Formula	Symmetry	Case	Method	Remark	Volume [Å³ per atom]	experimental value
MnTe	P63/mmc	+1% biaxial strain in the (11-20) plane	DFT (LDA)	-	22	unstrained MnTe (Fm-3m): volume = 26.73 Å³/atom (diffraction)
NiPtCo2Si4	Pm	-1.2% uniaxial strain parallel to [010]	DFT-PBEsol	-	12	-
Ca2Si3C	R32	-1.2% uniaxial strain parallel to [1-100]	PET-MAD-S 1.6 (machine-learned potential)	-	18	-
YSc2N3	I4/mmm	-1.5% biaxial strain in the (110) plane	CHGNet 0.3.0 (machine-learned potential)	-	13	-
cubic antiperovskite ZnMn3C	-	-	MACE-MPA-0 (machine-learned potential)	-	12	-
ordered Sn0.5Ge0.5C7	P-4m2	under 4 GPa	GFN1-xTB (tight binding)	-	7	-
CdMgSSe	P3m1	-	r2SCAN+D3(BJ)	-	25	-
ZnTi4GeC2	P-6m2	-	PET-MAD-S 1.6 (machine-learned potential)	-	13	-
CdGeSi2O7	C2	-	DFT-PBE	-	11	-
Ba2FeNbO6 (barium iron niobate)	P4/mmm	(110) in-plane biaxial strain of -1.6%	DFT-PBEsol	-	13	-
TaHfC2	P-4m2	(100) in-plane biaxial strain of -1%	PET-OMat-S (machine-learned potential)	-	15	-
AgAl	R-3m	-	EAM (force field)	doubtful: it relaxed to a cell whose proportions differ from the given one's by over 8%	17	-
WHfO5	Pmm2	under 8 GPa	DFT (LDA)	-	13	-
Ni5Lu	P6/mmm	+2% uniaxial strain parallel to [1-100]	MACE-MPA-0 (machine-learned potential)	-	13	unstrained Ni5Lu (P6/mmm): volume = 13.39 Å³/atom (diffraction)
In2PSb	P3m1	+1% biaxial strain in the (0001) plane	MACE-MPA-0 (machine-learned potential)	-	32	-
CaMnO2	C2/m	-2.4% biaxial strain in the (001) plane	DFT-PBE	-	12	-
GaSb	I-4m2	-1.5% uniaxial strain along [110]	DFT (LDA)	-	22	-
NiO (nickel oxide)	R-3m	(11-20) in-plane biaxial strain of +2%	PET-OMat-S (machine-learned potential)	-	10	unstrained NiO (Fm-3m): volume = 9.11 Å³/atom (diffraction)
Ga4NPAs2	Pmm2	-	DFT (LDA)	-	21	-
GaFe3Zr2	P63/mmc	-	PET-OMat-S (machine-learned potential)	-	15	-
alpha-tin	-	-	GFN1-xTB (tight binding)	-	34	volume = 34.19 Å³/atom (diffraction)
GeSi2O6	C2	(001) in-plane biaxial strain of -1%	DFT-PBEsol	-	13	-
2H-gallium phosphide	-	-	WC	-	21	GaP (F-43m): volume = 20.24 Å³/atom (diffraction)
ReZnPb2O6	Fm-3m	-	DFT-PBEsol	doubtful	13	-
CrMoN2	P4/mmm	-	PET-OMat-S (machine-learned potential)	-	9	-
orthorhombic zinc germanium nitride	Pna21	-1.5% uniaxial strain parallel to [010]	CHGNet 0.3.0 (machine-learned potential)	-	12	unstrained ZnGeN2 (Pna21): volume = 11.40 Å³/atom (diffraction)
ordered WSe1.75Te0.25	P3m1	(0001) in-plane biaxial strain of -3%	GFN1-xTB (tight binding)	-	18	-
GeBiGaS4	I-4m2	-	PET-MAD-S 1.6 (machine-learned potential)	-	22	-
ScInAg2F6	Fm-3m	-	PET-MAD-S 1.6 (machine-learned potential)	-	16	-
MoTiCN	R3m	-	DFT-PBE	-	10	-
Ti3Sr2BaO9	P4/mmm	(001) in-plane biaxial strain of +0.8%	rigid-ion Morse (force field)	-	12	-
ordered Y3Sc0.5Ga0.5N4	C2/m	-	DFT (LDA)	-	13	-